First-principles data

| Formula | Space group | System | Functional | Remark | Magnetization M [μ_B/atom] | experiment |
|---|---|---|---|---|---|---|
| HoB2 | P6/mmm | +1% biaxial strain in the (0001) plane | DFT (r2SCAN) | - | 1.33 | unstrained HoB2 (P6/mmm): saturation moment per atom 3.003 μB (single crystal, 2 K, SQUID magnetization at 5 T along the easy axis) |
| TiTaO$_{4}$ | P-42$_{1}$m, #113 | -2.25% biaxial strain in the (001) plane, other dimensions held | hybrid DFT (HSE06) | - | 0.17 | - |
| WCrRu$_{2}$N$_{4}$ | P3m1, #156 | - | AM05 | not the ground state; doubtful: differences from other cells or methods may come from unequal k-meshes, smearings or other settings | 0.17 | - |
| L12 Pd$_{3}$Fe | - | - | revPBE | - | 1.07 | saturation moment per atom 1.09 μB (Cu3Au type, 0 K, ordered state) |
| CaFeOS | Cmc2$_{1}$, #36 | - | PBE0 | - | 0.00 | - |
| MnZn3 | P63/mmc | - | DFT-PBEsol | - | 0.72 | - |
| Cr$_{2}$O$_{3}$ | R-3c, #167 | at 10 GPa | DFT (LDA) | - | 0.00 | - |
| gamma-NaFeO$_{2}$ | - | - | DFT-PBEsol | - | 0.00 | NaFeO2 (R-3m): saturation moment per atom 1.25 μB (in a saturating field, pulsed-field magnetization to 25 T) |
| Pb3ZrRu2O9 | Cmmm | - | DFT-PBEsol | - | 0.24 | - |
| Ba$_{2}$Sr$_{3}$Cr$_{5}$O$_{15}$ | P4mm, #99 | - | PBE+U | - | 0.13 | - |
| MnCo$_{3}$ | P6$_{3}$/mmc, #194 | - | DFT-PBEsol | doubtful: the run may have ended in a false, metastable or unconverged electronic or spin state | 0.50 | Co0.75Mn0.25 (alloy, Fm-3m): saturation moment per atom 0.5 μB (magnetisation) |
| CdCo$_{2}$O$_{3}$ | P3m1, #156 | at 16 GPa | DFT (r2SCAN) | - | 0.98 | - |
| CoPd | R-3m, #166 | -1.5% uniaxial strain along [0001] | DFT (LDA) | - | 1.06 | unstrained CoPd (alloy, Fm-3m): saturation moment per atom 1.165 μB (magnetic induction) |
| Bi$_{2}$IrFeO$_{6}$ | P4mm, #99 | - | DFT-PBE | - | 0.47 | - |
| NiAl$_{2}$ | Fm-3m, #225 | on the lattice of AuAl2 | LDA (VWN) | - | 0.00 | - |
| α-Na$_{2}$IrO$_{3}$ | - | - | DFT-PBE | - | 0.17 | - |